Simulation summary

formula & space group & system & theory & remark & result & observed \\
\hline
In$_{2}$Ga$_{2}$Sb$_{3}$F$_{3}$ & R3, no. 146 & - & DFT (LDA) & - & mass per unit volume 6.188 g/cm^3; mean nearest-neighbour distance 2.376 angstrom; a 6.232 angstrom; cell parameter along the c axis 18.94 angstrom; mean distance d$_{avg}$ of the 4 nearest atoms from the Sb site 2.959 angstrom & - \\
La$_{2}$FeNiGa$_{4}$ & Amm2, no. 38 & +1.2% (001) biaxial strain & vdW-DF-C09 & - & magnetization M 0.26 μB per atom & - \\
alpha-samarium metaborate & - & - & DFT-PBEsol & doubtful: the gap is so narrow that the bands may be crossed or inverted & calculated E$_{gap}$ 0.05 eV & - \\
Na$_{2}$SrGeS$_{4}$ & I$\bar{4}$2m, no. 121 & -3% uniaxial deformation along [001] & HSE06@PBE & - & calculated E$_{gap}$ 3.70 eV & unstrained Na2SrGeS4 (R3c): band gap 3.8 eV (powder, optical absorption edge) \\
CuMnO$_{2}$ & P$\bar{1}$, no. 2 & 10 GPa & DFT (LDA) & - & magnetization M 0.00 μB per atom & - \\
GaSb & - & sheet & DFT-PBEsol & without LO-TO splitting & top zone-centre optical mode 191 1/cm & - \\
TiV$_{2}$NbO$_{8}$ & Cmm2, no. 35 & - & DFT-PBEsol & - & electronic DOS in a window of about ±0.4 eV centered on the Fermi energy 0.382 states/eV per atom; spin polarisation near the Fermi level 85.56 %; max. atomic spin moment m$_{s}$ 1.352 μB & - \\
Sc$_{2}$Te$_{3}$ & - & 2D form & DFT-PBE & - & mean 2D Young's modulus 62.27 N/m & - \\
alpha-Sc & - & +2.25% (10$\bar{1}$0) biaxial strain & DFT-r2SCAN & - & average volume per atom 25.6 Å³/atom & unstrained Sc (P63/mmc): volume 24.81 Å³/atom (diffraction) \\
SnHfSi2O8 & Cm & - & MACE-MPA-0 (machine-learned potential) & - & formation energy per atom -2.64 eV/atom & - \\
ScB$_{3}$N$_{4}$ & Pmm2, no. 25 & in the unit cell of AlB$_{3}$N$_{4}$ & DFT (LDA) & - & electronic DOS in a window of about ±0.2 eV centered on the Fermi energy 0.228 states/eV per atom & - \\
Mo$_{2}$CoAl & F$\bar{4}$3m, no. 216 & - & MACE-MPA-0 (machine-learned potential) & - & wavenumber of the lowest-lying optical phonon at the Brillouin zone centre (negative if imaginary) 110.3 1/cm & - \\
B20 RuSi & - & - & PBEsol0 & doubtful: the step to a band edge, which was taken from another method's bands, may not hold here & calculated minimum direct energy gap 1.426 eV & band gap 0.26 eV (electrical transport) \\
CaSrSn$_{2}$O$_{6}$ & Amm2, no. 38 & - & DFT-PBEsol & - & total-energy difference E − E_P4/mmm -9.60 meV per atom & - \\
MoSSe & P$\bar{6}$m2, no. 187 & +2% (0001) biaxial strain & HSE06@PBE & - & calculated E$_{gap}$ 0.82 eV & MoSSe (P3m1): optical gap 1.78 eV (film, 1 layer, 0 K, photoluminescence of the neutral exciton) \\
Gd2LaRu8C6 & Fmmm & - & PBE+U & - & average volume per atom 13.2 Å³/atom & - \\
Li$_{3}$SbTe$_{4}$ & Pm$\bar{3}$m, no. 221 & - & DFT-PBEsol & without LO-TO splitting & top zone-centre optical mode 284 1/cm & - \\
Cs$_{2}$SnGeCl$_{6}$ & Pm, no. 6 & - & MS2 & - & electron effective mass m* 2.16 m0 & - \\
MnFePd$_{3}$Ni$_{3}$ & Amm2, no. 38 & -1.5% (001) biaxial strain & DFT-PBEsol & - & longest center-to-vertex distance in the Ni coordination polyhedron 2.668 angstrom; ε$_{⊥}$ (normal to the (001) plane) 1.746 % & - \\
ScLuO$_{3}$ & P3m1, no. 156 & +1.6% (0001) biaxial strain & MS2 & - & calculated E$_{gap}$ 3.91 eV & - \\
Ga$_{3}$PAsSb & Imm2, no. 44 & - & PET-MAD-S 1.6+D3(BJ) (machine-learned potential) & - & wavenumber of the lowest-lying optical phonon at the Brillouin zone centre (negative if imaginary) 66.75 1/cm & - \\
ZnHgSTe & Pmm2, no. 25 & under +4.5% shear between [100] and [001] & DFT (LDA) & without LO-TO splitting & top zone-centre optical mode 259 1/cm & - \\
ZnTlGaO$_{4}$ & R3m, no. 160 & -1% uniaxial deformation along [11$\bar{2}$0] & DFT-PBE & - & mean transverse strain ε$_{trans}$ 0.352 % & - \\
rock-salt BaTe & - & -1.5% uniaxial deformation along [111] & B3PW91 & - & calculated E$_{gap}$ 2.37 eV & - \\
Ga$_{4}$C & P$\bar{4}$3m, no. 215 & 8 GPa & PET-OMAD-S (machine-learned potential) & - & average volume per atom 14.2 Å³/atom & - \\
InSb$_{3}$Te$_{6}$ & R3m, no. 160 & - & DFT-r2SCAN & doubtful: it includes the strain energy of another functional's geometry & formation energy per atom -0.18 eV/atom & - \\
Zn2AsBr & R3m & +2.25% uniaxial strain along [11-20] & DFT (LDA) & - & wavenumber of the lowest-lying optical phonon at the Brillouin zone centre (negative if imaginary) 39.34 1/cm & - \\
Sc2O3 & P-3m1 & - & optB88-vdW & - & average volume per atom 11.2 Å³/atom & Sc2O3 (Ia-3): volume 11.89 Å³/atom (296 K, diffraction) \\
MgCdZnSe3 & P3m1 & on the lattice of MgCdZnS3 & DFT-PBEsol & - & mean nearest-neighbour distance 2.577 angstrom; mean distance d$_{avg}$ of the 6 nearest atoms from the Se site 2.606 angstrom & - \\
HfNbTi2O8 & Cm & +0.8% biaxial strain in the (100) plane & SevenNet-l3i5 (machine-learned potential) & - & average volume per atom 13.5 Å³/atom & - \\
CsRb$_{2}$Ni$_{2}$F$_{9}$ & P6$_{3}$/mmc, no. 194 & - & PBE+U & - & formation energy per atom -2.46 eV/atom & - \\
4H-Ge & P63/mmc & -2% biaxial strain in the (0001) plane & DFT-PBEsol & doubtful: the gap is so narrow that the bands may be crossed or inverted & calculated E$_{gap}$ 0.02 eV & - \\